Simulation summary

compound & symmetry & case & observed & method & remark & result \\
\hline
Li$_{2}$Ag$_{8}$Be$_{5}$Ge$_{4}$SiS$_{20}$ & I$\bar{4}$, #82 & - & - & HSE & - & E$_{f}$ -0.67 eV/atom \\
Ba$_{2}$GeN$_{2}$ & P4$_{2}$/mbc, #135 & - & - & r²SCAN & - & bulk elastic modulus 52 GPa \\
ErCuOS & R$\bar{3}$m, #166 & - & - & HSE & 4f levels left out & calculated smallest valence-to-conduction band separation at the same k-point 2.77 eV \\
Ho$_{2}$Pt & Pnma, #62 & (112) face & - & r²SCAN & - & E$_{surf}$ 1.24 J/m2 \\
LuTa$_{2}$C$_{3}$ & C2/m, #12 & - & - & r²SCAN & - & shear modulus 208 GPa; Young's modulus E 495 GPa \\
Ti$_{3}$TaO$_{2}$ & P$\bar{6}$m2, #187 & (10$\bar{1}$3) face & - & r²SCAN & - & E$_{surf}$ 2.11 J/m2 \\
TiBe2C2 & P-3m1 & - & - & r²SCAN & - & E$_{f}$ -0.56 eV/atom \\
MnCo$_{6}$Ir$_{2}$ & P$\bar{3}$1m, #162 & - & - & r²SCAN & - & shear modulus 89 GPa; Young's modulus E 235 GPa \\
Hf$_{4}$AsN$_{4}$Te & P$\bar{1}$, #2 & - & - & HSEsol & - & V/N 17.6 Å³/atom \\
Ru$_{2}$ZnSn & P6$_{3}$/mmc, #194 & (10$\bar{1}$0) face & - & r2SCAN+rVV10 & - & vacuum work function 4.39 eV \\
LiBi$_{3}$O$_{8}$ & Cmmm, #65 & - & - & HSE06 with spin-orbit coupling & - & difference between the direct and fundamental band gaps (HSE06+SOC) 0.00 eV; HSE06 band gap reduction due to spin-orbit coupling -0.05 eV \\
Ba$_{3}$ZnRuIrO$_{9}$ & P$\bar{3}$m1, #164 & - & - & r2SCAN+rVV10 & - & V/N 13.5 Å³/atom \\
BaHgO2 & P63/mcm & - & BaHgO2 (P6322): volume = 20.59 Å³/atom (diffraction) & r2SCAN+rVV10 & - & V/N 20.6 Å³/atom \\
Sn4B2O11 & P-1 & - & - & the study of doping limits (r2SCAN, against HSE06's band edges) & - & n-type Fermi-level pinning position below the conduction band edge -1.77 eV; p-type pinning level E$_{pin}$ − E$_{VBM}$ 1.56 eV \\
LiSc$_{6}$RuI$_{12}$ & R$\bar{3}$, #148 & - & - & HSE & - & calculated bandgap 1.15 eV \\
Sc$_{7}$ZrV$_{7}$O$_{29}$(CO$_{3}$) & Cm, #8 & (20$\bar{1}$) face & - & r²SCAN & - & E$_{surf}$ 0.60 J/m2 \\